First-principles data

formula  symmetry  case  experiment  theory  remark  result
Th3N4  #166  -  volume 16.96 Å³/atom (diffraction)  rVV10  -  volume 17.5 Å³/atom
defect chalcopyrite Ga2ZnSe4  #82  -  -  BLYP  -  energy of formation -0.67 eV/atom
sulvanite Cu3NbS4  P-43m  -  volume 20.80 Å³/atom (294 K, diffraction)  PBE0  -  volume 21.5 Å³/atom
Ag2MoO4  Fd-3m  -  volume 14.45 Å³/atom (298 K, diffraction)  HSE06 hybrid DFT  -  volume 14.8 Å³/atom
NaOsO3  Pnma  -  -  DFT-LDA  -  energy of formation -1.58 eV/atom
ZrS3  P21/m  -  -  r2SCANh  -  volume 21.6 Å³/atom
USi3  #221  -  a = 4.036 Å (diffraction)  BEEF-vdW  -  lattice constant a 4.023 Å
iseite (Mo3Mn2O8)  -  -  a = 5.795 Å (Zn2Mo3O8 type, hexagonal)  GGA-PBE  -  lattice constant a 5.823 Å; lattice constant c 10.264 Å
ScF3  #221  -  formation enthalpy -1630 kJ/mol (298 K, thermochemical tables)  SCAN  -  energy of formation -4.28 eV/atom
rutile-type MnF2  -  -  -  rev-vdW-DF2  in its own antiferromagnetic order  net moment 0.00 μB/atom
AgAlTe2  I-42d  on the r2SCAN+rVV10 structure  band gap 2.35 eV (chalcopyrite)  evGW0  -  computed least direct gap 2.44 eV
Ba2ZrS4  I4/mmm  -  a = 4.854, c = 15.911 Å (single crystal, 100 K, single-crystal X-ray diffraction)  GGA-PBEsol  -  lattice constant a 4.927 Å; lattice constant c 15.568 Å